C18H24I2 (P-1): calculated and measured properties

Volume. Calculations give 8.52 Å³/atom with r2SCAN+rVV10. Measurements give 8.71 Å³/atom (100 K, diffraction).